Within DFT-HSE06, ordered Sn0.25Ge0.125Si0.625 (P3m1) is found to have a B_0 of 75 GPa.

In experiments on NbSi2 (P6222), the volume is 14.60 Å³/atom (diffraction). Within HISS, C40 NbSi2 (P6222) is found to have an atomic volume of 14.3 Å³/atom.

Lu2PdAl6 (P-3m1) was studied in OFR2, where its formation energy equals -0.52 eV per atom.

KRhTe2 (P-3m1) was studied in r²SCAN+D3(BJ)-ATM, where its reciprocal of the direction-averaged inverse hole effective mass equals 0.648 m_0.

Al4PAsSb2 (I-4) was studied in PET-MAD-S 1.6 (machine-learned potential), where its elastic stiffness constant C44 equals 45.69 GPa, its ν_VRH equals 0.259, its Vickers hardness H_V from an empirical formula equals 5.242 GPa, its longitudinal wave speed c_L in a polycrystal equals 5.336 km/s, its polycrystalline shear wave velocity equals 3.043 km/s and its Debye temperature (elastic) equals 342.9 K.

LuCu2GaS4 (I-4) was studied in DFT-r2SCAN, where its electron band mass equals 0.29 m_0.

Within DFT-PBEsol, ordered Cd0.4Zn0.6O (R3m) is found to have an atomic volume of 13.3 Å³/atom.

Within DFT (LDA), AgHf2Ti (P4/mmm) is found to have a formation energy of -0.08 eV per atom.

Ba2ZrSnN4 (I-4) was studied in DFT-PBEsol, where its reciprocal of the direction-averaged inverse hole effective mass equals 0.952 m_0, its Voigt–Reuss–Hill shear modulus equals 26.92 GPa, its Hill-averaged Young's modulus equals 72.76 GPa, its elastic stiffness constant C11 equals 178.3 GPa and its elastic stiffness constant C12 equals 67.93 GPa.

Within DFT-HSE06, Cr3Si-type Mo3Al is found to have a N(E) within ~0.2 eV of E_F of 0.374 states/eV per atom.

Mo5W (P4/mmm) was studied in DFT-r2SCAN (remark: doubtful), where its N(E) within ~0.2 eV of E_F equals 0.490 states/eV per atom.

Within DFT-r2SCAN, B2Al2P3As (P3m1) is found to have a softest optical mode frequency at q = 0 (negative if unstable) of 86.67 cm^-1, a one-third of the trace of the high-frequency dielectric tensor of 9.056 and a long-wavelength refractive index n_∞ averaged over polarisation directions of 3.009.

Within MS-B86bl, Sc4PAsBi2 (P2/m) (at 0.5 GPa) is found to have a N(E) within ~0.2 eV of E_F of 0.243 states/eV per atom.

Pt3S4Te2 (C2/m) was studied in r²SCAN+D3(BJ), where its average bond length from Te to its 3 closest atoms equals 2.643 Å.

SrAu3 (R-3m) was studied in WC, where its calculated VBM–CBM gap equals 0.00 eV.

Mg2Hf4CN (P-3m1) was studied in optB86b-vdW, where its formation energy equals -0.74 eV per atom.

Al2GeSe (I-42d) was studied in SevenNet-0 (machine-learned potential), where its formation energy equals -0.39 eV per atom.

Experimentally, ScCuO2 (R-3m) has a volume of 12.75 Å³/atom (diffraction). delafossite ScCuO2 (R-3m) was studied in DFT-HSE06, where its atomic volume equals 12.8 Å³/atom.

HSbS2 (C2/m) (+1.6% biaxial strain in the (010) plane) was studied in BEEF-vdW (remark: without LO-TO splitting), where its highest phonon wavenumber at q = 0 (without LO–TO splitting) equals 2593 cm^-1.

Within DFT-r2SCAN, Zr6ZnSn (Pm-3) is found to have an electrical resistivity at 300 K of 70.5 μΩ cm.

Rh3Pt3Au2Zn4 (I4/mmm) (-2.4% uniaxial strain along [001]) was studied in r²SCAN-L, where its N(E) within ~0.4 eV of E_F equals 0.673 states/eV per atom.

Within DFT-PBEsol, H4NF (P63mc) (at 6 GPa) is found to have a softest optical mode frequency at q = 0 (negative if unstable) of -63.95 cm^-1.

Within rVV10, Li2HfI6 (P-31m) is found to have a softest optical mode frequency at q = 0 (negative if unstable) of 46.94 cm^-1.

Within DFT-HSE06, CuCd2GaSe4 (I-4) (-3.6% biaxial strain in the (110) plane, other dimensions held) is found to have a calculated VBM–CBM gap of 1.37 eV.

Within DFT-PBEsol, foordite SnNb2O6 (-4.5% biaxial strain in the (001) plane, other dimensions held) is found to have a total energy per atom referenced to zero strain of 49.90 meV atom⁻¹ and a ⟨σ_∥⟩ (tension positive) of -15.32 GPa.

In the lab, Bi2Te2Se (R-3m) shows a band gap of 0.29 eV (maximum of Bi2Te3-Bi2Se3 solid solutions, near this composition). Within PBE0, tetradymite-type Bi2Te2Se (R-3m) is found to have a calculated min. direct gap of 1.194 eV.

Within PET-MAD-S 1.6 (machine-learned potential), MgScV2N (P4/mmm) is found to have an elastic stiffness constant C44 of 51.68 GPa, a ν_VRH of 0.303, a longitudinal wave speed c_L in a polycrystal of 7.395 km/s, a polycrystalline shear wave velocity of 3.932 km/s and a Debye temperature (elastic) of 538.9 K.

K2AuH5 (I4mm) was studied in DFT-r2SCAN, where its low-frequency dielectric constant equals 5.9.

ZnCdAl3GaO8 (P-1) was studied in r²SCAN+D3(BJ), where its energy of mixing ΔE_mix (reference states: ZnCdGa4O8 and ZnCdAl4O8, both in space group C2/m) equals 8.119 meV atom⁻¹.

Within r²SCAN+SOC, WPt3Cu2 (P4/mmm) is found to have a formation energy of -0.21 eV per atom.

Nb2Cr3Mo (R-3m) (+0.5% biaxial strain in the (0001) plane) was studied in DFT-r2SCAN (remark: without LO-TO splitting), where its highest phonon wavenumber at q = 0 (without LO–TO splitting) equals 392 cm^-1.

Within DFT-PBEsol, ordered Mg0.2Cd0.8S (R3m) is found to have a softest optical mode frequency at q = 0 (negative if unstable) of 29.43 cm^-1.